DFT results

Hg4Te2SeS (space group Cm) was studied in PET-OMAD-S (machine-learned potential) (remark: without LO-TO splitting), where its maximum zone-center phonon frequency (no LO-TO splitting) equals 305 cm⁻¹.
willemite-II Si3N4 was studied in GFN1-xTB (tight binding), where its energy relative to the Fd-3m phase equals 37.39 meV per atom.
L11 CuPt (space group R-3m) was studied in PET-OMat-S (machine-learned potential), where its V/N equals 13.9 Å³/atom.
Within GFN1-xTB (tight binding), Al5GaAs6 (space group Pm) is found to have a V/N of 22.1 Å³/atom.
Within DFT-PBEsol, cubic CsPbBr3 (space group Pm-3m) is found to have a V/N of 40.5 Å³/atom. When it is measured, the volume is 40.45 Å³/atom (diffraction).
Fe3RuSi4 (space group R3) (biaxially strained by +1% in the (0001) plane) was studied in DFT-PBEsol (remark: without LO-TO splitting), where its maximum zone-center phonon frequency (no LO-TO splitting) equals 475 cm⁻¹.
Within MACE-MPA-0 (machine-learned potential), MoCrB2 (space group I-4m2) is found to have a V/N of 9.4 Å³/atom.
Within HSE03, BiSbTe3 (space group R3m) (+3% [11-20]/[1-100] shear strain) (remark: doubtful: it includes the strain energy of another functional's geometry) is found to have an E_strained − E_unstrained of 3.071 meV per atom.
Within DFT-PBEsol, half-Heusler SnCoNb (biaxially strained by +1.5% in the (001) plane) is found to have an E_strained − E_unstrained of 7.820 meV per atom and an avg. in-plane stress (+ = tension) of 5.039 GPa.
Within PET-OMAD-S (machine-learned potential), K3NbO8 (space group I-42m) (-2% biaxial strain in the (110) plane) is found to have a V/N of 14.6 Å³/atom.
fcc Pt was studied in DFT (r2SCAN), where its V/N equals 15.4 Å³/atom. Measurements on it find a volume of 15.09 Å³/atom (diffraction).
TaTiSiGe (space group Pmmm) (biaxially strained by +0.75% in the (001) plane) was studied in PET-OMat-S (machine-learned potential), where its V/N equals 16.1 Å³/atom.